Computed values

Task: estimate the DFT-PBE result for HoMn₂CSb in No. 63.
Answer: lattice parameter a 3.726 Å, b lattice parameter 11.82 Å and c-axis lattice parameter 7.353 Å

Q: What does DFT-PBEsol give for TaNbCo₆ in No. 123 (-0.8% biaxial strain in the (001) plane)?
A: The lattice parameter a is 5.041 Å, the c-axis lattice parameter is 3.622 Å, the crystallographic density Dx is 11.32 g/cm^3, the ⟨dNN⟩ is 2.518 Å, the minimum first-shell coordination distance d_min of Nb is 2.521 Å and the longest Nb bond length in the first coordination shell is 2.538 Å.

Q: What does PBE+U give for strontium orthovanadate in No. 166?
A: The lattice parameter a is 5.723 Å and the c-axis lattice parameter is 20.25 Å.
In experiments on it, a = 5.619, c = 20.105 Å (powder, 295 K, combined X-ray and neutron Rietveld refinement).

Task: estimate the DFT-PBE result for Nb₂AsP in No. 44 (+2% biaxial strain in the (001) plane).
Answer: lattice parameter a 3.453 Å, b lattice parameter 3.502 Å, c-axis lattice parameter 11.40 Å, crystallographic density Dx 7.031 g/cm^3, ⟨dNN⟩ 2.588 Å and minimum first-shell coordination distance d_min of Nb 2.551 Å

Task: estimate the rVV10 result for ZrSn3Se8 in P-3m1.
Answer: lattice parameter a 3.901 Å, c-axis lattice parameter 24.43 Å, crystallographic density Dx 5.566 g/cm^3, ⟨dNN⟩ 2.766 Å, minimum first-shell coordination distance d_min of Se 2.741 Å and longest Se bond length in the first coordination shell 2.775 Å

Q: What does DFT-PBEsol give for TiTaC2 in R-3m (-3% biaxial strain in the (0001) plane)?
A: The lattice parameter a is 3.004 Å, the c-axis lattice parameter is 15.41 Å, the crystallographic density Dx is 10.46 g/cm^3, the ⟨dNN⟩ is 2.149 Å, the minimum first-shell coordination distance d_min of Ti is 2.139 Å and the longest Ti bond length in the first coordination shell is 2.139 Å.

Q: What does rev-vdW-DF2 give for Sn3Ge2C in P3m1 (-2.4% biaxial strain in the (0001) plane)?
A: The lattice parameter a is 3.452 Å, the c-axis lattice parameter is 13.04 Å, the crystallographic density Dx is 6.333 g/cm^3, the ⟨dNN⟩ is 2.367 Å, the minimum first-shell coordination distance d_min of Ge is 1.918 Å and the longest Ge bond length in the first coordination shell is 2.788 Å.

Task: estimate the PBE+D3(BJ) result for VSnSe₄ in No. 164.
Answer: lattice parameter a 3.649 Å, c-axis lattice parameter 23.34 Å, crystallographic density Dx 5.991 g/cm^3, ⟨dNN⟩ 2.611 Å, minimum first-shell coordination distance d_min of V 2.536 Å and longest V bond length in the first coordination shell 2.548 Å

Task: estimate the DFT-r2SCAN result for Ag₆AsPS₆ in No. 146 (+1.2% uniaxial strain along [0001]).
Answer: lattice parameter a 10.55 Å, c-axis lattice parameter 9.358 Å, crystallographic density Dx 5.219 g/cm^3, ⟨dNN⟩ 2.307 Å, minimum first-shell coordination distance d_min of As 2.282 Å and longest As bond length in the first coordination shell 2.282 Å

Q: What does DFT-PBEsol give for Ba2In2O5 in Ima2 (+1% uniaxial strain along [100])?
A: The lattice parameter a is 16.69 Å, the b lattice parameter is 6.112 Å, the c-axis lattice parameter is 5.941 Å, the crystallographic density Dx is 6.403 g/cm^3, the ⟨dNN⟩ is 2.210 Å and the minimum first-shell coordination distance d_min of In is 2.049 Å.
When Ba2In2O5 (Ima2) is measured, a = 16.754, b = 6.105, c = 5.973 Å (diffraction, on the paper's own axes).

Task: estimate the DFT-PBEsol result for MAX-phase Ti₂CGe.
Answer: lattice parameter a 3.055 Å, c-axis lattice parameter 12.89 Å, crystallographic density Dx 5.750 g/cm^3, ⟨dNN⟩ 2.260 Å, minimum first-shell coordination distance d_min of Ti 2.107 Å and longest Ti bond length in the first coordination shell 2.107 Å
Measurements on it find a = 3.078 Å (powder) and a density of 5.68 g/cm³ (theoretical density from lattice parameters).

Task: estimate the DFT-r2SCAN result for Pd₃Ni₄Ge₄Si in No. 107 (+1% biaxial strain in the (001) plane).
Answer: lattice parameter a 5.325 Å, c-axis lattice parameter 11.76 Å, crystallographic density Dx 8.693 g/cm^3, ⟨dNN⟩ 2.413 Å, minimum first-shell coordination distance d_min of Pd 2.392 Å and longest Pd bond length in the first coordination shell 2.757 Å

Q: What does PBE+U give for BiMnCrO₆ in No. 102?
A: The lattice parameter a is 4.697 Å and the c-axis lattice parameter is 9.382 Å.

Q: What does PBE+D3(BJ) give for CdGeI4 in Pm (-2.25% uniaxial strain along [010])?
A: The lattice parameter a is 7.341 Å, the b lattice parameter is 4.140 Å, the c-axis lattice parameter is 20.73 Å, the crystallographic density Dx is 5.478 g/cm^3, the ⟨dNN⟩ is 2.989 Å and the minimum first-shell coordination distance d_min of I is 2.985 Å.

Q: What does DFT-PBE give for Pb₂HfTiO₆ in No. 99 (+0.8% biaxial strain in the (001) plane)?
A: The lattice parameter a is 4.061 Å, the c-axis lattice parameter is 8.381 Å, the crystallographic density Dx is 8.851 g/cm^3, the ⟨dNN⟩ is 2.087 Å, the minimum first-shell coordination distance d_min of O is 1.796 Å and the longest O bond length in the first coordination shell is 2.066 Å.

Q: What does PBE+U give for Rb3MgFe2F9 in P63/mmc?
A: The lattice parameter a is 6.045 Å and the c-axis lattice parameter is 14.54 Å.